DFT results

HfGeSn2O8 in Pmm2; r²SCAN+rVV10; density: 7.835 g/cm³; mean distance to the nearest neighbour: 1.972 Å; lattice constant a: 3.422 Å; lattice constant b: 3.531 Å; lattice constant c: 10.81 Å; mean distance from the Sn site to its 4 nearest neighbours: 1.993 Å
HfW2TaSi4 in Pm; r2SCAN meta-GGA; density: 11.56 g/cm³; mean distance to the nearest neighbour: 2.518 Å; lattice constant a: 6.088 Å; lattice constant b: 4.056 Å; lattice constant c: 9.768 Å; β of the conventional cell: 90.93 °
α-caustic soda, initialized in the P21/m phase; DFT (PBE); density: 1.956 g/cm³; mean distance to the nearest neighbour: 1.426 Å; lattice constant a: 3.435 Å; lattice constant c: 3.420 Å; shortest distance from Na to another atom: 2.332 Å [measured: density = 2.03 g/cm³, a = 3.404 Å (alpha, orthorhombic, 300 K, Cmcm setting, synchrotron powder X-ray diffraction, on the paper's own axes)]
Zr2Si3Ge5 in R3m; DFT (PBE); density: 4.276 g/cm³; mean distance to the nearest neighbour: 2.487 Å; lattice constant a: 4.007 Å; lattice constant c: 52.77 Å; mean distance from the Zr site to its 4 nearest neighbours: 2.650 Å
AuBi2 in Fm-3m; DFT (PBE); density: 11.51 g/cm³; mean distance to the nearest neighbour: 3.066 Å; lattice constant a: 7.080 Å; mean distance from the Bi site to its 4 nearest neighbours: 3.066 Å
zirconium dialuminide (ZrAl2) in Fddd; DFT (PBE); density: 4.229 g/cm³; mean distance to the nearest neighbour: 2.705 Å; lattice constant a: 5.583 Å; lattice constant b: 8.326 Å; lattice constant c: 9.812 Å; mean distance from the Al site to its 10 nearest neighbours: 2.962 Å [measured: ZrAl2 (C14, MgZn2 type Laves phase, P63/mmc): density = 4.56 g/cm³ (calculated from X-ray cell)]
indium mononitride (InN) in P-6m2; DFT (PBE); density: 7.941 g/cm³; mean distance to the nearest neighbour: 2.385 Å; lattice constant a: 3.253 Å; lattice constant c: 2.940 Å; shortest distance from In to another atom: 2.385 Å [measured: InN (wurtzite, P63mc): density = 6.88 g/cm³ (300 K)]
PtCuAl2 in Cm; DFT (PBE); density: 9.038 g/cm³; mean distance to the nearest neighbour: 2.571 Å; lattice constant a: 8.761 Å; lattice constant b: 3.349 Å; lattice constant c: 4.132 Å; β of the conventional cell: 108.7 °
Na2NbSbO6 in R-3, ordering with R-3 symmetry, 100% of pairs unlike; DFT (PBE); density: 4.380 g/cm³; mean distance to the nearest neighbour: 2.056 Å; lattice constant a: 5.410 Å; lattice constant c: 32.00 Å
Zr4Al2CN in P-3m1; DFT (PBEsol); density: 5.578 g/cm³; mean distance to the nearest neighbour: 2.444 Å; lattice constant a: 3.264 Å; lattice constant c: 14.35 Å; mean distance from the Zr site to its 3 nearest neighbours: 2.262 Å
TiTaNb2 in Pmmm; DFT (PBEsol); density: 10.01 g/cm³; mean distance to the nearest neighbour: 2.811 Å; lattice constant a: 3.244 Å; lattice constant b: 4.592 Å; lattice constant c: 4.618 Å; mean distance from the Nb site to its 8 nearest neighbours: 2.816 Å
InS in Fm-3m; DFT (PBEsol); density: 5.605 g/cm³; mean distance to the nearest neighbour: 2.792 Å; lattice constant a: 5.583 Å; shortest distance from In to another atom: 2.792 Å [measured: InS (orthorhombic, Pnnm): density = 5.2 g/cm³ (298 K)]
Ru4GeSi3 in R3; DFT (PBEsol); density: 8.805 g/cm³; mean distance to the nearest neighbour: 2.401 Å; lattice constant a: 6.664 Å; lattice constant c: 8.256 Å; mean distance from the Ru site to its 13 nearest neighbours: 2.706 Å
rubidium hexafluoronickelate(IV) (Rb2NiF6) in Fm-3m, (001) biaxial strain, ε = +3%; DFT (PBEsol); density: 3.733 g/cm³; mean distance to the nearest neighbour: 2.059 Å; shortest distance from F to its first shell of neighbours: 1.789 Å; longest distance from F to its first shell of neighbours: 1.792 Å; strain normal to the (001) plane: -2.596 %
awaruite (Ni3Fe); DFT (PBEsol); density: 9.086 g/cm³; mean distance to the nearest neighbour: 2.465 Å; lattice constant a: 3.487 Å; shortest distance from Ni to another atom: 2.465 Å [measured: a = 3.552 Å (ordered Cu3Au type)]
ZrGeSi2O8 in P3m1; r2SCAN meta-GGA; density: 2.329 g/cm³; mean distance to the nearest neighbour: 1.673 Å; lattice constant a: 5.468 Å; lattice constant c: 9.584 Å; mean distance from the Zr site to its 4 nearest neighbours: 1.917 Å